Simulation summary

[HSEsol] C (Fd-3m, no. 227), +1.5% (110) biaxial strain: computed lowest direct band-gap energy E_dir = 6.535 eV [measured: unstrained C (diamond, Fd-3m): smallest direct gap 7.3 eV (298 K)]
[TPSSh] NaH2N (P21/m, no. 11): computed lowest direct band-gap energy E_dir = 3.099 eV
[r2SCAN meta-GGA] BaSn2Te3 (C2/c, no. 15): computed lowest direct band-gap energy E_dir = 1.384 eV
[DD-r2SCANH] In3Al4P4As3 (R3m, no. 160), at p = 2 GPa: computed lowest direct band-gap energy E_dir = 2.133 eV
[LC-ωPBE] Hf2ZrPtS8 (C2/m, no. 12): computed lowest direct band-gap energy E_dir = 6.218 eV
[QSGW] ordered NaLi2P0.5Sb0.5 (Pmm2, no. 25): computed lowest direct band-gap energy E_dir = 1.805 eV
[mBJ] CdTlGaSe2Te2 (C2, no. 5), keeping the CdInGaSe2Te2 lattice: computed lowest direct band-gap energy E_dir = 1.145 eV
[HSE06 hybrid DFT] LaY2LuO6 (P3m1, no. 156), under biaxial strain of -1.5% in the (0001) plane, other dimensions fixed: computed lowest direct band-gap energy E_dir = 5.856 eV, E_strained − E_unstrained = 7.972 meV/atom, average of the two in-plane principal stresses (tension taken as positive) = -6.292 GPa
[DSH] Cu2Bi2O2SSe (P4mm, no. 99), -1.2% strain applied along the [001] axis: computed lowest direct band-gap energy E_dir = 1.593 eV [measured: unstrained BiCuOS0.5Se0.5 (alloy, P4/nmm): band gap 0.89 eV (infrared diffuse reflectance)]
[rVV10] monoclinic Ba2BiSbO6, +2% strain applied along the [100] axis: computed lowest direct band-gap energy E_dir = 2.434 eV
[r2SCAN+D3(BJ)-ATM] ordered Cd0.75Hg0.25Se (R3m, no. 160), keeping the Cd3HgS4 lattice: computed lowest direct band-gap energy E_dir = 0.669 eV
[HSE06 hybrid DFT] ZrRu2Si (Fm-3m, no. 225): computed lowest direct band-gap energy E_dir = 0.982 eV
[HSE06 hybrid DFT] Na2CdZn3AlGaS8 (P1), on the lattice of Ag2CdZn3AlGaS8: computed lowest direct band-gap energy E_dir = 3.792 eV
[HSE06+D3(BJ)] ordered In0.125Ga0.875Se0.75S0.25 (P3m1, no. 156): computed lowest direct band-gap energy E_dir = 1.810 eV
[HSE06 hybrid DFT] KTaO3 (Pm-3m), started as P4mm: computed lowest direct band-gap energy E_dir = 4.188 eV [measured: smallest direct gap 4.15 eV (295 K, spectroscopic ellipsometry)]
[r2SCAN meta-GGA] ordered GeS0.25Se0.25Te0.5 (R3m, no. 160), under biaxial strain of -1.5% in the (0001) plane, other dimensions fixed: computed lowest direct band-gap energy E_dir = 0.751 eV
[r2SCAN meta-GGA] ordered In0.5Ga0.5BP2 (Amm2, no. 38): computed lowest direct band-gap energy E_dir = 0.679 eV
[r2SCAN meta-GGA] monoclinic Cu2SiS3 (Cc, no. 9), +1.5% (001) biaxial strain: computed lowest direct band-gap energy E_dir = 1.583 eV [measured: unstrained Cu2SiS3 (Cc): band gap 2.56 eV (powder)]
[TPSS] ordered PbSe0.5Te0.5 (R-3m, no. 166), under biaxial strain of +3% in the (0001) plane, other dimensions fixed: computed lowest direct band-gap energy E_dir = 0.754 eV [measured: unstrained PbSe0.5Te0.5 (alloy, Fm-3m): band gap 0.3 eV (300 K, optical gap)]
[HSE06 hybrid DFT] Cu2HgGeS2Te2 (Fmm2, no. 42), +0.8% (010) biaxial strain (remark: doubtful): computed lowest direct band-gap energy E_dir = 0.627 eV
[SCAN0] LaAlTe2 (Pm, no. 6), ε = -3.6% along [001], all other strain components zero: computed lowest direct band-gap energy E_dir = 1.522 eV
[HSE06 hybrid DFT] RaPbWO6 (P312, no. 149): computed lowest direct band-gap energy E_dir = 2.584 eV
[LAK] K2Li4LaAcAs4 (C2/m, no. 12), -0.5% (001) biaxial strain: computed lowest direct band-gap energy E_dir = 1.483 eV
[DSH] Ag2HgGeS4 (I-42m, no. 121), -2% (001) biaxial strain: computed lowest direct band-gap energy E_dir = 1.701 eV
[HSE12s] Sr2AlO3H (I4mm, no. 107), at p = 3 GPa: computed lowest direct band-gap energy E_dir = 6.241 eV
[DD-r2SCANH] Cs2ScAlTe4 (C2, no. 5), under biaxial strain of +3% in the (001) plane, other dimensions fixed: computed lowest direct band-gap energy E_dir = 3.792 eV
[rSCAN] zinc-blende CdS (F-43m, no. 216), +0.75% strain applied along the [111] axis: computed lowest direct band-gap energy E_dir = 1.328 eV [measured: unstrained CdS (cubic, F-43m): band gap 2.48 eV]
[DD-r2SCANH] ScAlN2 (C2/m): computed lowest direct band-gap energy E_dir = 2.964 eV
[r2SCAN meta-GGA] ordered AlP0.6As0.4 (C2, no. 5), keeping the Ga5P3As2 lattice: computed lowest direct band-gap energy E_dir = 2.226 eV
[r2SCAN+D4] ordered Hg0.2Zn0.8Te (R3m, no. 160), -1.5% strain applied along the [1-100] axis: computed lowest direct band-gap energy E_dir = 0.859 eV
[r2SCAN+SOC] Rb2Cu2HfS4 (C222, no. 21), -1.5% strain applied along the [001] axis: computed lowest direct band-gap energy E_dir = 2.523 eV
[HSE06 hybrid DFT] r-BN, -1% strain applied along the [11-20] axis: computed lowest direct band-gap energy E_dir = 6.152 eV [measured: BN (hexagonal (h-BN), P63/mmc): smallest direct gap 6.45 eV (film, doped, 300 K, photocurrent excitation spectroscopy)]